First-principles data

[DFT (r2SCAN)] CaYSi2 (Pmmn): ratio of the second-largest to the largest principal plasma energy = 0.35, solar absorptance of a flat surface = 55 %, plasmonic quality factor −ε1/ε2 at 1064 nm = 0.11, power reflection coefficient at 1064 nm = 60 %, 1064 nm reflectivity contrast between light polarizations = 29 points
[DFT (r2SCAN)] Sc₃Ni₂In₃ (P-62m, No. 189): bulk modulus K = 93 GPa
[DFT (r2SCAN)] Dy5Se7 (C2/m): lowest principal value of ρe-ph at room temperature from the r2SCAN functional = 41.19 uOhm cm
[DFT (r2SCAN)] InZr₃N₂ (P6₃/mmc, No. 194): lowest principal value of ρe-ph at room temperature from the r2SCAN functional = 87.97 uOhm cm, ratio of the largest to the smallest principal resistivity calculated with r2SCAN = 1.06, phonon-limited resistivity at 77 K from the Ziman formula (r2SCAN) = 10.11 uOhm cm, phonon-limited (1/ρ)(dρ/dT) at room temperature from r2SCAN = 0.407 % per K, τ_Drude (300 K, r2SCAN) = 7.6 fs, r2SCAN plasma frequency = 2.67 eV
[DFT (r2SCAN)] K3Cu(CN)4 (R3c): ε_elec from r2SCAN = 2.55
[DFT (r2SCAN)] ordered ZnSn₀.₅Ge₀.₅N₂ (Pc, No. 7): magnetic moment = 0.0 μB/atom
[HSEsol] ordered In₀.₇₅Al₀.₂₅Sb (P-43m, No. 215): theoretical Eg (direct) = 0.90 eV, theoretical band gap with SOC = 0.65 eV, D_calc = 5.48 g cm⁻³, signed distance to the hull of all other phases (positive above) = 7 meV/atom
[DFT (r2SCAN)] Zn2TaN3 (Cmc21): r2SCAN phonon thermal conductivity in the a direction at room temperature from Boltzmann transport theory = 21.52 W/m-K, b-axis κl at room temperature obtained by solving the BTE with the r²SCAN functional = 22.04 W/m-K, lattice thermal conductivity κL in the c direction at room temperature from the phonon BTE with the r2SCAN functional = 25.10 W/m-K, r2SCAN BTE mean free path Λ50 at 50% thermal conductivity accumulation at room temperature = 123.1 nm, lattice contribution to the thermal conductivity at room temperature (directional average, single isotope per element, r2SCAN + BTE) = 23.91 W/m-K, relative weight of four-phonon processes in the scattering of heat-conducting phonons at room temperature (r2SCAN Boltzmann transport) = 6.7 %
[hybrid DFT (HSE06)] GdBiTe₃ (R3m, No. 160): theoretical Eg (direct) = 1.52 eV
[PBEsol, Reuss's bound at 300 K] CuAu-I-type MnPd: BR (300 K, PBEsol) = 155.6 GPa
[DFT (r2SCAN)] (101)-oriented Sc₃RuSi₃ surface (Pnma, No. 62): surface energy σ = 1.6 J/m2
[DFT (r2SCAN)] orthorhombic CaZrO₃ (Pnma, No. 62): average volume per atom = 13 Å3/atom [measured: volume = 12.87 Å³/atom (diffraction)]
[DFT (r2SCAN)] Ca₃Al₃TaSi₂O₁₄ (P321, No. 150): κL along the highest-κ direction at room temperature (r2SCAN, BTE) = 1.93 W/m-K
[HSEsol] SmBi₂TiNbO₉ (P2₁, No. 4) (remark: without LO-TO splitting): maximum zone-center phonon frequency (no LO-TO splitting) = 865 cm^-1
[r²SCAN's bands fitted to HSE06's (with spin-orbit coupling)] CuBe₂GaTe₄ (I-42m, No. 121): HSE06+SOC band gap of the bands used = 1.29 eV
[DFT (r2SCAN)] (510)-oriented Co₇Al₃ surface (C2/m, No. 12): surface energy σ = 2.3 J/m2
[an index that was given by hand] Co₅Ga₆ (Immm, No. 71), gap: HSE06 (remark: with an index that was given by hand): mask ΔBF between two pitches = 12.5 nm, thickness for OD 3 at 193 nm = 49 nm, contrast for dense lines and spaces on the mask = 91.9 %, n (film, λ = 193 nm) = 1.10, optical constant k of the film at 193 nm = 2.28
[r²SCAN+U] Cu₂CoSiO₅ (C2/c, No. 15): theoretical VBM–CBM gap = 0.6 eV
[r²SCANh] Tm₂Te₄O₁₁ (C2/c, No. 15): formation energy per atom = -2.0 eV per atom
[r²SCAN+U] MgNi₂F₆ (P-31m, No. 162): average volume per atom = 11 Å3/atom
[r²SCAN+U, for one domain at 0 K] CaLaFeSnO6 (P21): unsigned longitudinal piezoelectric modulus d in the c direction = 0.0 pC/N
[DFT (r2SCAN)] (0001)-oriented Li₃TbP₂ surface (P-3m1, No. 164) (remark: 4f levels left out): ionization potential = 3.0 eV
[DFT (r2SCAN)] YCo₄Ge₆ (I-42m, No. 121): theoretical VBM–CBM gap = 0.0 eV
[DFT (r2SCAN)] Ca₄Ru₆O₁₉ (I23, No. 197), no spin: formation energy per atom = -1.7 eV per atom
[DFT (r2SCAN)] (112)-oriented NbAs surface (I4₁md, No. 109): surface energy σ = 1.9 J/m2
[DFT (r2SCAN)] β-WB (Cmcm, No. 63): D_calc = 15.63 g cm⁻³, signed distance to the hull of all other phases (positive above) = 14 meV/atom, cohesive energy = 7.44 eV per atom, DOS at the Fermi level = 0.38 per eV per atom [measured: density = 16 g/cm³ (β); WB (tetragonal, I41/amd): cohesive energy = 7.73 eV per atom (atomization energy from thermochemical data at 298 K)]
[DFT (r2SCAN)] BaGaF5 (P212121): G = 26 GPa, Young's modulus = 66 GPa
[r²SCAN+rVV10] (210)-oriented Hf₂Sb₃Te surface (Pnnm, No. 58): surface energy σ = 0.8 J/m2
[r²SCANh] Cu₂BeGeTe₄ (I-4, No. 82): magnetic moment = 0.0 μB/atom
[DFT (r2SCAN)] LaCo2Ga9 (P6/mmm), (10-10) surface, no spin: electron work function = 3.5 eV
[DFT (r2SCAN)] NbRhSb (F-43m), (211) surface: surface energy σ = 1.2 J/m2
[r²SCAN+rVV10] (0001)-oriented Ba₂PtCu surface (R3m, No. 160): surface energy σ = 0.3 J/m2